La2Co2O3Se2 (I4/mmm, No. 139); HSE; calculated band gap 3.32 eV; vs experimental value: band gap = 1.4 eV (powder, optical absorption)
SrYCuSe2S (Cmcm, No. 63); GW (G₀W₀@r2SCAN); calculated band gap 2.35 eV
strontium orthovanadate (Sr3V2O8) (R-3m, No. 166); GW (G₀W₀@r2SCAN); calculated band gap 5.93 eV; vs experimental value: optical gap = 3.85 eV (rhombohedral, fundamental absorption boundary, optical absorption)
RbMnS2 (C2/c, No. 15); HSE; calculated band gap 0.86 eV
delafossite copper indium oxide; GW (G₀W₀@r2SCAN); calculated band gap 1.78 eV
TlCoPaS3 (Cmcm, No. 63); HSE; calculated band gap 1.24 eV
Rb4MnPu3S8 (R-3m, No. 166); HSE; calculated band gap 0.61 eV
α-silver orthovanadate, on the r2SCAN structure; evGW0; calculated band gap 2.37 eV
KAg2SbS4 (I-42m, No. 121), on the r2SCAN+rVV10 structure; G₀W₀@r2SCAN; calculated band gap 1.58 eV
Cu2O (Cmcm); GW (G₀W₀@r2SCAN); calculated band gap 1.67 eV; vs experimental value: Cu2O (Pn-3m): band gap = 2.17 eV (0 K, direct)
CdZnO2 (Pmn21); GW (G₀W₀@r2SCAN); calculated band gap 1.56 eV
Ba3PaO6 (R-3, No. 148); HSE; calculated band gap 0.51 eV
NaTeF6 (P312, No. 149); HSE; calculated band gap 1.54 eV
CoGeRuO6 (P-31c, No. 163); HSE; calculated band gap 1.44 eV
Na3Cd3OsO8 (R-3m, No. 166); HSE; calculated band gap 0.71 eV
Y3Cu3Sb4 (I-43d, No. 220); GW (G₀W₀@r2SCAN); calculated band gap 0.66 eV
AgCuAl2O4 (P-6m2); GW (G₀W₀@r2SCAN); calculated band gap 2.31 eV
palmierite-type barium orthovanadate, on the r2SCAN structure; G₀W₀@PBE; calculated band gap 5.88 eV; vs experimental value: band gap = 3.57 eV (powder, UV-vis diffuse reflectance)
Cu2InGaS4 (I-42m, No. 121); GW (G₀W₀@r2SCAN); calculated band gap 1.37 eV
Rb3Ce3TiS8 (R-3m); HSE; calculated band gap 2.06 eV
CaLaMgTaO6 (Pc, No. 7); GW (G₀W₀@r2SCAN); calculated band gap 6.48 eV
thorium oxyselenide (ThOSe) (P4/nmm, No. 129), on the r2SCAN structure; G₀W₀@PBE; calculated band gap 1.90 eV; vs experimental value: band gap = 1.65 eV (single crystal, single-crystal optical absorption)
FeBON (Pmc21); r²SCAN; calculated band gap 0.55 eV
Cu2Ga2TeSe3 (C2, No. 5); GW (G₀W₀@r2SCAN); calculated band gap 1.28 eV
Rb3Li2GaF9 (P-3m1, No. 164); HSE; calculated band gap 0.26 eV
dysprosium vanadate (DyVO4) (I41/amd, No. 141), on the r2SCAN structure; G₀W₀@r2SCAN (remark: 4f levels left out); calculated band gap 4.93 eV; vs experimental value: band gap = 3.65 eV (powder, diffuse reflectance)
CuHg2AlSe4 (I-4); GW (G₀W₀@HSE06); calculated band gap 1.13 eV
Pb2V2O5(SeO3)2 (P-1, No. 2), on the r2SCAN structure; G₀W₀@r2SCAN; calculated band gap 4.04 eV; vs experimental value: Pb2V2O5(SeO3)2 (triclinic): band gap = 2.39 eV
Cu2HgSnSe3S (Cm, No. 8); GW (G₀W₀@HSE06); calculated band gap 0.51 eV
Na3MnPu2Se6 (C2/m); HSE; calculated band gap 0.52 eV
emplectite BiCuS2; GW (G₀W₀@r2SCAN); calculated band gap 1.18 eV; vs experimental value: band gap = 1.65 eV (approximate value)
WTcTe4 (P1, No. 1); HSE; calculated band gap 0.10 eV